DFT results

Formula; Space group; System; Method; Remark; Calculated E_gap [eV]; experiment
η-Mn3N2; I4/mmm; -; PBEsol+DMFT; -; 0.00; -
YIn3; I4/mmm; -; HSEsol; -; 0.00; YIn3 (L1_2, Pm-3m): band gap 0 eV (a metal, no gap)
orthorhombic yttrium scandium indium nitride Y2ScInN4; Cmmm, #65; -1.2% biaxial strain in the (001) plane; LAK; -; 1.46; -
cubic beryllium magnesium telluride Be3MgTe4; P-43m, #215; -; HSE; -; 2.81; -
BaSb2Al2O7; R32; +2.4% uniaxial strain along [11-20]; HSE; -; 4.46; -
triclinic GaAlAuPt3Mg4; P1, #1; -; GGA-PBEsol; -; 0.00; -
tetragonal rubidium sodium magnesium arsenide RbNaMg2As2; P4mm, #99; -; HSE; -; 1.49; -
triclinic intermetallic Pd2In; P-1, #2; -; r2SCAN+SOC; -; 0.00; -
monoclinic Li3H3N2; Pm, #6; -; GGA-PBEsol; -; 1.87; -
InAl2P3; I-4m2; +3% uniaxial strain along [001]; r²SCAN; -; 1.76; -
rhombohedral zirconium nitride Zr3N; R-3c, #167; -; r²SCAN; -; 0.00; -
tetragonal aluminum orthoarsenate; I-4, #82; +3% biaxial strain in the (001) plane; DD-r2SCANH; -; 9.38; -
tetragonal intermetallic Pt4Au; I4/m, #87; -; HSE; doubtful: it relaxed to a cell whose proportions differ from the given one's by over 8%; 0.00; -
wurtzite-kesterite ZnAg2SiS4; -; -1% uniaxial strain along [001]; HSE; -; 2.93; unstrained ZnAg2SiS4 (Pc): optical gap 3.28 eV
CoPtO2 delafossite; -; -1.2% biaxial strain in the (0001) plane; GGA-PBEsol; -; 0.00; unstrained CoPtO2 (delafossite 3R, R-3m): band gap 0 eV (metallic, no gap)
YPdAu4; R3m; -; HSE; -; 0.00; -
Heusler AlCu2Ti; -; -; HISS; -; 0.00; -
tetragonal SnCdBeSiP4; I-4, #82; -; HISS; -; 1.82; -
tetragonal hafnium niobium oxide HfNbO4; I-4m2, #119; at 16 GPa; HSE03; -; 0.00; -
trigonal HfVS3Se; P3m1, #156; -; HSE06+D3(BJ); -; 0.00; -
Ti2RuMoN4; P-6m2; on the lattice of Ti2NbMoN4; HSE12+SOC; -; 0.00; -
C16 NiZr2; I4/mcm, #140; +0.75% uniaxial strain along [110]; LAK; -; 0.00; unstrained NiZr2 (I4/mcm): band gap 0 eV (a metal, no gap)
cubic scandium nitride Sc4N3; Pm-3m, #221; -; HSE; -; 0.00; -
orthorhombic indium aluminum antimonide In2Al3Sb5; Imm2, #44; -; HISS; -; 1.75; -